Calculated properties

ordered Sn0.25Si0.5Ge0.25 (space group No. 156); GFN1-xTB (tight binding); volume 25 Å³ per atom
ordered InSb0.25P0.75 (space group No. 215); PBE; volume 29 Å³ per atom
intermetallic PtCuAl4 (space group No. 97); WC; volume 15 Å³ per atom
CuPt-ordered InP0.5As0.5 (space group No. 160); GFN1-xTB (tight binding); volume 27 Å³ per atom
SnGe2O6 (space group No. 21); LDA; volume 18 Å³ per atom
Cu (space group Fm-3m); PBEsol; volume 11 Å³ per atom; vs experiment: volume = 11.60 Å³/atom (diffraction)
Sr2OS (space group No. 166); PET-MAD-S 1.6+D3(BJ) (machine-learned potential); volume 22 Å³ per atom
Pb3SiGe2Sn2 (space group Fmm2); PET-OMAD-S (machine-learned potential); volume 32 Å³ per atom
GaB3Sb4 (space group No. 215); MACE-MPA-0 (machine-learned potential); volume 21 Å³ per atom
ordered PbS0.2Se0.8 (space group No. 71); SevenNet-l3i5 (machine-learned potential); volume 29 Å³ per atom
theta-Al2O3 (space group C2/m); rigid-ion Morse (force field); volume 9 Å³ per atom; vs experiment: volume = 9.37 Å³/atom (diffraction)
intermetallic CrSn2 (space group No. 180); PBEsol; volume 20 Å³ per atom; vs experiment: CrSn2 (Fddd): volume = 19.68 Å³/atom (diffraction)
BiSb3Te6 (space group Cm); PBE+D3(BJ); volume 32 Å³ per atom
L21 AlRu2Nb; PET-OMAD-S (machine-learned potential); volume 14 Å³ per atom; vs experiment: volume = 14.43 Å³/atom (diffraction)
lanthanum platinum oxide (La2PtO4) (space group No. 139); PBEsol; volume 15 Å³ per atom
ordered Si0.5Ge2.5N4 (space group No. 6); SevenNet-l3i5 (machine-learned potential); volume 12 Å³ per atom